{"formula": "intermetallic CaPt₂Sn₂", "sg": "P4/nmm, tetragonal", "xc": "r²SCAN", "atomic volume [Å3/atom]": 22}
{"formula": "PtBr₄ (platinum bromide)", "sg": "P2/c, monoclinic", "xc": "r2SCAN+rVV10", "atomic volume [Å3/atom]": 27}
{"formula": "K₂Os(NO)(NO₂)₂Cl₃", "sg": "P2₁/m, monoclinic", "xc": "r²SCAN", "atomic volume [Å3/atom]": 19, "experimental value": "K2Os(NO)(NO2)2Cl3 (P-1): volume 18.79 Å³/atom (diffraction)"}
{"formula": "intermetallic Sc₃Pd₁₂Ga", "sg": "P4/mmm, tetragonal", "xc": "r²SCAN", "atomic volume [Å3/atom]": 15}
{"formula": "CeH₂CP₂O₆", "sg": "C2/m, monoclinic", "xc": "r2SCAN+U", "atomic volume [Å3/atom]": 12, "experimental value": "volume 12.24 Å³/atom (296 K, diffraction)"}
{"formula": "V4BC2", "sg": "Cmcm", "xc": "r²SCAN", "atomic volume [Å3/atom]": 10}
{"formula": "TlHgUCl₆ (thallium mercury uranium chloride)", "sg": "P-31c, trigonal", "xc": "r2SCAN+rVV10", "atomic volume [Å3/atom]": 34}
{"formula": "RbPaSnS₄ (rubidium protactinium tin sulfide)", "sg": "Imma, orthorhombic", "xc": "r2SCAN+rVV10", "atomic volume [Å3/atom]": 30}